Computed values

Compound, Symmetry, System, Method, Remark, Result, measured
InGa₅B₂Sb₈, R3m, -, DFT (PBEsol), -, energy of formation 0.15 eV per atom, -
InBi, P4₂/mnm, -, PET-MAD-S 1.6+D3(BJ) (machine-learned potential), -, volume 40.0 Å³ per atom, InBi (P4/nmm): volume 29.88 Å³/atom (diffraction)
MoSi₂, Pnma, -, DFT (PBEsol), -, volume 14.0 Å³ per atom, MoSi2 (I4/mmm): volume 13.42 Å³/atom (diffraction)
InAl3AsSb3, Pmm2, -, PET-MAD-S 1.6 (machine-learned potential), -, volume 29.0 Å³ per atom, -
Co3Pt5, P4/mmm, -, DFT (PBEsol), -, bulk modulus 261 GPa, -
Y2Pt4ZnGa3, P-4m2, -, SevenNet-0 (machine-learned potential), -, elastic constant C44 16.81 GPa; Poisson's ratio (Hill average) 0.449, -
HgBr₂, Cmc2₁, at 4.5 GPa, r2SCAN+D3(BJ), doubtful, lattice constant b 6.796 Å; change in volume -19.31 %, "HgBr2 (Cmc21): a = 4.628, b = 6.802, c = 12.476 Å (diffraction, on the paper's own axes)"
Cs₂NaFeClF₅, I4mm, -, hybrid DFT (HSE06), -, theoretical band gap 4.13 eV, -
BaCoF₆, R-3m, -, DFT (PBEsol), doubtful; without LO-TO splitting, top optical phonon 606 cm⁻¹, -
UCoGa, P-62m, -, PBEsol+SOC, -, net moment 0.29 μB per atom, "saturation moment per atom 0.1867 μB (1.8 K, spontaneous magnetisation along c)"
Mn₂CoPt₂Ni, P4mm, -, DFT (PBEsol), not the ground state, transverse speed of sound in a polycrystal 2.466 km/s; elastic Debye temperature 349.5 K, -
PbGeSi4N8, I-4, -, GFN1-xTB (tight binding), -, volume 11.6 Å³ per atom, -
Pb₄Ge₇C₅, Pm, at 5 GPa, DFT (r2SCAN), -, theoretical band gap 0.00 eV, -
K₂TaRuO₆, Fm-3m, -, DFT (PBEsol), not the ground state; doubtful, longitudinal speed of sound in a polycrystal 7.539 km/s; transverse speed of sound in a polycrystal 4.394 km/s; elastic Debye temperature 632.5 K, -
Cd₂SnGeP₄, Aem2, -, SG4, -, energy of formation -0.03 eV per atom, -
ScCoC, P4₂/mmc, spins alternating (001) planes, WC, doubtful, net moment 0.00 μB per atom, -
Ta2P, I4/mcm, -, DFT (r2SCAN), -, density of states within about 0.2 eV of the Fermi level 0.653 states/eV per atom, -
L10 NiFe, P4/mmm, -, hybrid DFT (HSE06), -, net moment 1.86 μB per atom, "NiFe (alloy, Fm-3m): saturation moment per atom 1.64 μB (magnetic induction)"
La₃Pd₄Si₄, Immm, -, DFT (PBEsol), -, density of states within about 0.4 eV of the Fermi level 0.682 states/eV per atom, -
MnPt7, I4/mmm, +0.75% uniaxial strain along [001], PET-OMat-S (machine-learned potential), -, volume 15.5 Å³ per atom, -
Zn₂In₂GaGe, P-1, P-1 order with 33% unlike pairs, PET-OMAD-S (machine-learned potential), doubtful, energy relative to the P1 order 3.098 meV/atom, -
Zr2Si, I4/mcm, -0.75% uniaxial strain along [001], DFT (r2SCAN), -, volume 19.3 Å³ per atom, unstrained Zr2Si (I4/mcm): volume 19.29 Å³/atom (diffraction)
TlZnI₃, C2/m, -, rev-vdW-DF2, -, theoretical smallest direct gap 2.703 eV, -
ZrTiSSe₃, Pm, -, DFT (LDA), -, density of states within about 0.2 eV of the Fermi level 0.157 states/eV per atom, -
Nb₁₅V, Cmmm, +6.75% shear strain between [001] and [100], TASK, -, density of states within about 0.4 eV of the Fermi level 1.272 states/eV per atom, -
TiIr₂Al₅, I4/mmm, -, vdW-DF-cx, -, volume 14.9 Å³ per atom, -
LaYSi₂O₇, C2, C2 order with 100% unlike pairs, hybrid DFT (HSE06), -, volume 13.7 Å³ per atom, -
hexagonal WC, P-6m2, -, DFT (PBEsol), -, volume 10.3 Å³ per atom, volume 10.38 Å³/atom (diffraction)
C₆Cl₄Se₆Ru₂, C2/m, at 2 GPa, rVV10, -, theoretical band gap 1.10 eV, -
MnRh₂Sb, I4/mmm, -, optB88-vdW, -, net moment 1.07 μB per atom, -
S, P2₁/c, at 3 GPa, GW (G0W0 from r2SCAN), -, theoretical smallest direct gap 3.362 eV, -
WPt4S7Se3, P3m1, -, PET-OMat-S (machine-learned potential), doubtful: it includes the strain energy of another functional's geometry, energy of formation -0.34 eV per atom, -